DFT results

When InAl5P2As4 in #156 (at 2 GPa) is calculated with MS1, the mean electron effective mass is 0.35 electron masses.
We ran DFT-r2SCAN on VFe6Ni7 in P4/mmm (at 1.5 GPa) and found that its lattice constant a is 2.504 Å, its lattice constant c is 24.87 Å, its density is 8.484 g/cm³, its mean distance to the nearest neighbour is 2.499 Å and its mean distance from the V site to its 12 nearest neighbours is 2.537 Å.
We ran DFT-r2SCAN on TaGe (tantalum germanide) in #71 and found that its volume is 17.4 Å³ per atom.
When Rh2Co intermetallic in #12 is calculated with DFT (LDA), the net magnetic moment is 0.73 μB per atom.
We ran r2SCAN+D3(BJ) on ZrSeTe in #12 and found that its shortest distance from Zr to its first shell of neighbours is 2.677 Å and its longest distance from Zr to its first shell of neighbours is 2.917 Å.
We ran DFT-PBEsol on RuPd5 intermetallic in #12 (+0.8% uniaxial strain along [100]) and found that its density of states within about 0.2 eV of the Fermi level is 1.615 states/eV per atom, its energy relative to the unstrained cell is 0.659 meV/atom and its uniaxial stress, positive in tension is 1.825 GPa.
When Zn2PN3 in Cmc21 (+1% biaxial strain in the (001) plane) is calculated with DFT-r2SCAN, the volume is 10.6 Å³ per atom.
We ran DFT-r2SCAN on Hf3TiCu6 in Amm2 (on the lattice of Hf3TiPt6) and found that its density of states within about 0.2 eV of the Fermi level is 0.577 states/eV per atom, its spin polarisation near the Fermi level is 0.79 % and its largest spin moment on one atom is 0.946 μB.
When In4AlP2As3 in #160 is calculated with DFT (LDA), the volume is 25.5 Å³ per atom.
When D022 VPt3 in I4/mmm (-1% uniaxial strain along [001]) is calculated with PBEsol+DMFT, the largest lasting moment of a d shell in the paramagnet is 0.634 μB, the largest instantaneous moment of a d shell is 1.969 μB and the mass enhancement of the quasiparticles is 1.374.
When HfCuCd in P-62m is calculated with SevenNet-0 (machine-learned potential) (remark: doubtful: it relaxed to a cell whose proportions differ from the given one's by over 8%; without LO-TO splitting), the highest zone-center phonon frequency is 213 cm⁻¹.
When Pt4Se (platinum selenide) in #114 is calculated with rMS-RPBEl (remark: doubtful: it includes the strain energy of another functional's geometry), the formation energy is 0.20 eV per atom.
When MgV2O4 in Cmcm (no spin) is calculated with DFT-HSE06, the density of states within about 0.4 eV of the Fermi level is 0.290 states/eV per atom.
We ran MACE-MPA-0 (machine-learned potential) on Sn3Te4 (tin telluride) in #12 (remark: doubtful; without LO-TO splitting) and found that its highest zone-center phonon frequency is 135 cm⁻¹.
When AsS in Fm-3m is calculated with PET-OMat-S (machine-learned potential) (remark: doubtful: it includes the strain energy of another functional's geometry), the energy relative to the C2/c structure is 347.4 meV/atom.
We ran PET-OMat-S (machine-learned potential) on W3Si5C8 in #156 and found that its bulk modulus is 217 GPa.
We ran DFT-HSE06 on BaRuO4 (barium ruthenium oxide) in #88 (on the lattice of CaRuO4) and found that its theoretical band gap is 2.06 eV.
We ran r2SCAN+rVV10+SOC on HgPb2SnTe4 in P2/m (remark: doubtful: it includes the strain energy of another functional's geometry) and found that its formation energy is -0.27 eV per atom.
When NbRu3 in I4/mmm is calculated with DFT-r2SCAN, the theoretical band gap is 0.00 eV. Experimentally, NbRu3 (phase not stated) has a band gap of 0 eV (a metal, no gap).
When LiSb3O4Br2 in #38 (-1% biaxial strain in the (100) plane) is calculated with DFT-HSE06, the theoretical smallest direct gap is 3.539 eV, the hole mass (harmonic mean over directions) is 0.790 m_e, the energy relative to the unstrained cell is 1.393 meV/atom and the mean in-plane stress, positive in tension is -1.317 GPa.
When Co3PdMn2 intermetallic in #38 is calculated with PET-OMat-S (machine-learned potential), the lowest optical phonon at the zone centre (negative if imaginary) is 102.0 cm⁻¹.
When SrPd2AsP3 in Imm2 (+1.6% biaxial strain in the (010) plane, other dimensions held) is calculated with DFT-PBEsol, the density of states within about 0.2 eV of the Fermi level is 0.223 states/eV per atom, the energy relative to the unstrained cell is 6.849 meV/atom and the mean in-plane stress, positive in tension is 3.280 GPa.
When Pb3STe2 in Immm (+1.5% biaxial strain in the (010) plane) is calculated with DFT-PBEsol, the volume is 31.6 Å³ per atom.
When Sb2Ga2SSe5 in Cm is calculated with r2SCAN+D3(BJ), the formation energy is -0.41 eV per atom.
When TaNbCN in #5 is calculated with DFT-PBEsol, the formation energy is -0.95 eV per atom.
When Ti3Fe2Pd intermetallic in #123 is calculated with DFT-r2SCAN, the volume is 13.7 Å³ per atom.
We ran DD-r2SCANH on Ga8Se5S3 in #156 (at 2 GPa) and found that its theoretical smallest direct gap is 2.251 eV.
We ran SOGGA11 on Mg7Sn intermetallic in #225 (+3% biaxial strain in the (001) plane, other dimensions held) and found that its density of states within about 0.2 eV of the Fermi level is 0.434 states/eV per atom, its energy relative to the unstrained cell is 9.748 meV/atom and its mean in-plane stress, positive in tension is 2.029 GPa.
We ran DFT-r2SCAN on post-perovskite MgSiO3 (-1.2% uniaxial strain along [100]) (remark: doubtful) and found that its hole mass (harmonic mean over directions) is 1.204 m_e.
We ran DFT-PBEsol on LaCrC2 (lanthanum chromium carbide) in #38 and found that its lattice constant a is 4.084 Å, its lattice constant b is 4.649 Å, its lattice constant c is 5.954 Å, its density is 6.313 g/cm³, its mean distance to the nearest neighbour is 1.875 Å and its shortest distance from C to its first shell of neighbours is 1.440 Å.
When Ca2TeF2 in #164 (-1.5% biaxial strain in the (11-20) plane) is calculated with AM05, the theoretical smallest direct gap is 1.752 eV.
We ran DFT-HSE06 on monoclinic ZrO2 in #14 (+1.5% shear strain between [010] and [100]) and found that its theoretical smallest direct gap is 5.342 eV, its energy relative to the unstrained cell is 1.088 meV/atom and its shear stress is 1.975 GPa. When unstrained ZrO2 (monoclinic, P21/c) is measured, the smallest direct gap is 5.3 eV (electron energy loss spectroscopy).